Calculated properties

r2SCAN gives TiWC (space group #156) a ρ_0λ within the basal plane of 56.21 10⁻¹⁶ Ω m² and a ρ_0λ along c of 46.10 10⁻¹⁶ Ω m².

PET-OMAD-S (machine-learned potential) predicts that ordered CaTe0.25Se0.75 (space group #221) has a VRH shear modulus G of 29.93 GPa, a Young's modulus E in the Hill approximation of 73.73 GPa, a highest Γ-point phonon frequency of the simulation cell of 236.5 1/cm, a mixing energy relative to CaSe and CaTe in the Fm-3m structure of 34.91 meV per atom, a Poisson's ratio from the Hill-averaged bulk and shear moduli of 0.232 and a polycrystalline longitudinal elastic wave velocity v_l of 4.592 km/s.

r²SCAN+SOC gives B19 MoPt a DOS within ~0.2 eV of E_F of 0.653 states/eV per atom, a mean Fermi velocity ⟨v_F⟩ of 3.872 10⁵ m/s, a directionally averaged bare plasma frequency of 5.037 eV and a bulk resistivity × MFP, directional mean of 10.06 10⁻¹⁶ Ω m².

PBEsol gives cubic aluminum phosphide ((001) plane strained biaxially by +2.4%) a theoretical density of 2.305 g cm⁻³, a mean nearest-neighbour (NN) spacing of 2.386 Å, a minimum distance from P to its nearest neighbors of 2.386 Å, a distance from phosphorus to the furthest atom in its first coordination sphere of 2.386 Å and a strain component in the direction normal to (001) of -2.556 %. As measured, unstrained AlP (cubic, F-43m) has a density of 2.4 g/cm³ (300 K).

WC gives ordered Ge0.25Si0.75 (space group #156) ((0001) plane strained biaxially by +0.8%) a hole effective mass m_h* harmonically averaged over directions of 0.193 m_e.

PBEsol predicts that B1 tantalum carbide ((001) plane strained biaxially by +1%) has a resistivity ρ at 300 K of 16.8 μΩ cm. Measurements on unstrained TaC (NaCl type, Fm-3m) find a resistivity of 30 μΩ cm.

PBE gives GaAlN2 (space group R-3m) (remark: doubtful: it includes the strain energy of another functional's geometry) an enthalpy of formation of -0.55 eV per atom.

PET-OMat-S (machine-learned potential) gives LaCo2B2 (space group #139) an enthalpy of formation of -0.48 eV per atom.

PET-MAD-S 1.6 (machine-learned potential) gives SiTiN2 (space group #166) (remark: without LO-TO splitting) a highest phonon wavenumber at q = 0 (without LO–TO splitting) of 780 1/cm.

r2SCAN gives InSbNAs (space group #156) an enthalpy of formation of 0.30 eV per atom.

SCAN predicts that RuRh (space group #123) has a DOS within ~0.4 eV of E_F of 0.996 states/eV per atom.

rSCAN gives Ru3Pd (space group #221) (remark: doubtful: it includes the strain energy of another functional's geometry) a ΔE_mix vs. Fm-3m Pd and Fm-3m Ru of 156.0 meV per atom.

PBEsol predicts that Nb3Ag (space group #221) has a theoretical density of 9.288 g cm⁻³, a mean nearest-neighbour (NN) spacing of 2.902 Å, a lattice parameter along the a axis of 4.104 Å and a mean Nb-site bond distance (CN = 12) of 2.902 Å.

r2SCAN predicts that CsCl-type LaZn (space group Pm-3m) has a mean atomic volume of 26.5 A^3/atom. In experiments on it, the volume is 26.37 Å³/atom (diffraction).

HSE06 predicts that KCaF3 (potassium calcium fluoride) (space group #221) has a theoretical min. direct gap of 8.495 eV. Experimentally, KCaF3 (Pnma) has a band gap of 10.86 eV.

PBEsol predicts that Hf2TaC2N (space group #164) has a lattice parameter along the a axis of 3.197 Å, a c-axis lattice parameter of 7.788 Å, a theoretical density of 13.87 g cm⁻³ and a mean nearest-neighbour (NN) spacing of 2.248 Å.